When cubic ScRu (space group #221) (on the lattice of ScPt) is calculated with CHGNet 0.3.0 (machine-learned potential), the longitudinal speed of sound in a polycrystal is 4.287 km/s, the transverse speed of sound in a polycrystal is 1.530 km/s and the elastic Debye temperature is 197.3 K.
When zincblende mercuric selenide (space group #216) is calculated with DFT (PBEsol), the longitudinal speed of sound in a polycrystal is 2.965 km/s, the transverse speed of sound in a polycrystal is 1.335 km/s and the elastic Debye temperature is 146.0 K. In the lab, HgSe (F-43m) shows a Debye temperature of 151 K (from elastic constants, 10 MHz pulse-echo elastic constants).
We ran PET-MAD-S 1.6 (machine-learned potential) on MgAg2 (space group Fd-3m) and found that its longitudinal speed of sound in a polycrystal is 3.896 km/s, its transverse speed of sound in a polycrystal is 1.863 km/s and its elastic Debye temperature is 232.1 K.
When delta-titanium dihydride is calculated with PET-MAD-S 1.6 (machine-learned potential) (remark: doubtful: the cell is unstable against strain in DFT), the longitudinal speed of sound in a polycrystal is 6.256 km/s, the transverse speed of sound in a polycrystal is 2.551 km/s and the elastic Debye temperature is 444.8 K.
We ran SevenNet-0 (machine-learned potential) on cubic KP2 (space group #227) and found that its longitudinal speed of sound in a polycrystal is 6.531 km/s, its transverse speed of sound in a polycrystal is 3.021 km/s and its elastic Debye temperature is 378.8 K.
We ran CHGNet 0.3.0 (machine-learned potential) on B1 yttrium antimonide and found that its longitudinal speed of sound in a polycrystal is 3.402 km/s, its transverse speed of sound in a polycrystal is 1.370 km/s and its elastic Debye temperature is 148.6 K.
When half-Heusler yttrium palladium bismuthide (space group #216) is calculated with DFT (PBEsol), the longitudinal speed of sound in a polycrystal is 3.947 km/s, the transverse speed of sound in a polycrystal is 2.127 km/s and the elastic Debye temperature is 244.1 K.
When antifluorite magnesium stannide (space group #225) is calculated with DFT (PBEsol), the longitudinal speed of sound in a polycrystal is 4.748 km/s, the transverse speed of sound in a polycrystal is 2.779 km/s and the elastic Debye temperature is 311.9 K. Experiment gives it a Debye temperature of 240 K.
We ran MACE-MPA-0 (machine-learned potential) on cubic NaTl3 (space group #221) and found that its longitudinal speed of sound in a polycrystal is 1.769 km/s, its transverse speed of sound in a polycrystal is 0.769 km/s and its elastic Debye temperature is 83.70 K.
We ran DFT (PBE) on cubic Au2Pb (space group #227) and found that its longitudinal speed of sound in a polycrystal is 2.775 km/s, its transverse speed of sound in a polycrystal is 1.199 km/s and its elastic Debye temperature is 143.5 K. In the lab, Au2Pb (orthorhombic distorted Laves phase, Pbcn) shows a Debye temperature of 139.6 K (single crystal, calorimetric, specific heat).
We ran SevenNet-0 (machine-learned potential) on CsCl-type IrGa (space group Pm-3m) (on the lattice of IrAl) and found that its longitudinal speed of sound in a polycrystal is 4.279 km/s, its transverse speed of sound in a polycrystal is 1.335 km/s and its elastic Debye temperature is 188.9 K.
We ran MACE-MPA-0 (machine-learned potential) on triclinic InGa2AlSb4 (space group #1) (P1 order with 67% unlike pairs) and found that its longitudinal speed of sound in a polycrystal is 3.914 km/s, its transverse speed of sound in a polycrystal is 2.126 km/s and its elastic Debye temperature is 224.0 K.
We ran DFT (PBEsol) on β-mercuric sulfide (space group #216) and found that its longitudinal speed of sound in a polycrystal is 3.273 km/s, its transverse speed of sound in a polycrystal is 1.442 km/s and its elastic Debye temperature is 164.7 K. In experiments on HgS (cinnabar, P3121), the longitudinal speed of sound is 2.4 km/s and the transverse speed of sound is 1.27 km/s. In experiments on HgS (phase not stated), the Debye temperature is 152 K (calorimetric, extrapolated to 0 K).
When cesium hexaiodostannate double perovskite is calculated with PET-MAD-S 1.6 (machine-learned potential), the longitudinal speed of sound in a polycrystal is 1.843 km/s, the transverse speed of sound in a polycrystal is 0.975 km/s and the elastic Debye temperature is 91.25 K.
When rock-salt InN (space group Fm-3m) is calculated with DFT (PBEsol), the longitudinal speed of sound in a polycrystal is 6.141 km/s, the transverse speed of sound in a polycrystal is 3.516 km/s and the elastic Debye temperature is 501.2 K. As measured, InN (P63mc) has a Debye temperature of 660 K (calorimetric, fit over narrow temperature range, heat capacity Debye fit).
When Heusler VFe2Al is calculated with DFT (PBEsol), the longitudinal speed of sound in a polycrystal is 7.887 km/s, the transverse speed of sound in a polycrystal is 4.595 km/s and the elastic Debye temperature is 678.0 K.
When full-Heusler Co2MnSi is calculated with PET-OMat-S (machine-learned potential), the longitudinal speed of sound in a polycrystal is 6.720 km/s, the transverse speed of sound in a polycrystal is 3.592 km/s and the elastic Debye temperature is 534.6 K. Measurements on it find a Debye temperature of 520 K (calorimetric, low-temperature specific heat).
We ran DFT (PBEsol) on monoclinic Al6PAs5 (space group #8) and found that its longitudinal speed of sound in a polycrystal is 6.062 km/s, its transverse speed of sound in a polycrystal is 3.405 km/s and its elastic Debye temperature is 400.0 K.
When Sc3PbC (space group Pm-3m) is calculated with PET-OMat-S (machine-learned potential), the longitudinal speed of sound in a polycrystal is 5.649 km/s, the transverse speed of sound in a polycrystal is 3.512 km/s and the elastic Debye temperature is 431.9 K.
We ran SevenNet-l3i5 (machine-learned potential) on cubic perovskite AgMgF3 (space group #221) (on the lattice of NaMgF3) and found that its longitudinal speed of sound in a polycrystal is 5.203 km/s, its transverse speed of sound in a polycrystal is 2.753 km/s and its elastic Debye temperature is 396.3 K.
We ran MACE-MPA-0 (machine-learned potential) on delta-hafnium mononitride and found that its longitudinal speed of sound in a polycrystal is 5.758 km/s, its transverse speed of sound in a polycrystal is 3.061 km/s and its elastic Debye temperature is 449.2 K. In the lab, it shows a Debye temperature of 291 K (NaCl type, 298 K, diffraction, X-ray Debye-Waller factors).
When Co2P (space group Fm-3m) is calculated with PET-OMat-S (machine-learned potential), the longitudinal speed of sound in a polycrystal is 7.148 km/s, the transverse speed of sound in a polycrystal is 3.938 km/s and the elastic Debye temperature is 580.3 K.
When fcc rhodium metal is calculated with GFN1-xTB (tight binding), the longitudinal speed of sound in a polycrystal is 5.034 km/s, the transverse speed of sound in a polycrystal is 2.639 km/s and the elastic Debye temperature is 362.4 K. Experiment gives Rh (Fm-3m) a longitudinal speed of sound of 6 km/s, a transverse speed of sound of 3470 m/s, or 3.47 km/s and a Debye temperature of 480 K (0 K).
We ran DFT-LDA on NaCl-type tin monoselenide and found that its longitudinal speed of sound in a polycrystal is 4.105 km/s, its transverse speed of sound in a polycrystal is 2.380 km/s and its elastic Debye temperature is 266.6 K. When SnSe (Pnma) is measured, the transverse speed of sound is 1250 m/s (ultrasonic pulse echo) and the Debye temperature is 142 K (single crystal, 300 K, from elastic constants, from sound velocities along b, ultrasonic pulse-echo). When SnSe (α, Pnma) is measured, the longitudinal speed of sound is 2717 m/s.
When orthorhombic Al3P2As (space group #44) is calculated with r2SCAN meta-GGA, the longitudinal speed of sound in a polycrystal is 7.331 km/s, the transverse speed of sound in a polycrystal is 4.192 km/s and the elastic Debye temperature is 500.7 K.
We ran PET-OMat-S (machine-learned potential) on cubic LiRhAl2 (space group #225) and found that its longitudinal speed of sound in a polycrystal is 6.128 km/s, its transverse speed of sound in a polycrystal is 3.206 km/s and its elastic Debye temperature is 446.2 K.
We ran DFT (PBE) on rock-salt SnTe (space group Fm-3m) and found that its longitudinal speed of sound in a polycrystal is 3.534 km/s, its transverse speed of sound in a polycrystal is 2.112 km/s and its elastic Debye temperature is 217.7 K. Experimentally, it has a longitudinal speed of sound of 3.23 km/s (298 K), a transverse speed of sound of 1750 m/s (ultrasonic pulse echo) and a Debye temperature of 140 K (cubic).
When cubic indium monosulfide (space group #225) is calculated with PET-MAD-S 1.6 (machine-learned potential), the longitudinal speed of sound in a polycrystal is 3.982 km/s, the transverse speed of sound in a polycrystal is 2.126 km/s and the elastic Debye temperature is 250.8 K.
When cubic LiAgTe (space group #216) is calculated with MACE-MPA-0 (machine-learned potential), the longitudinal speed of sound in a polycrystal is 3.125 km/s, the transverse speed of sound in a polycrystal is 1.548 km/s and the elastic Debye temperature is 178.7 K.
We ran PET-OMat-S (machine-learned potential) on cubic PtIn2 (space group #225) and found that its longitudinal speed of sound in a polycrystal is 3.344 km/s, its transverse speed of sound in a polycrystal is 1.471 km/s and its elastic Debye temperature is 175.0 K.
When L12 PdAu3 is calculated with PET-OMat-S (machine-learned potential), the longitudinal speed of sound in a polycrystal is 3.214 km/s, the transverse speed of sound in a polycrystal is 1.167 km/s and the elastic Debye temperature is 152.9 K.
When pyrite-type platinum diphosphide is calculated with MACE-MPA-0 (machine-learned potential), the longitudinal speed of sound in a polycrystal is 6.033 km/s, the transverse speed of sound in a polycrystal is 3.462 km/s and the elastic Debye temperature is 454.9 K.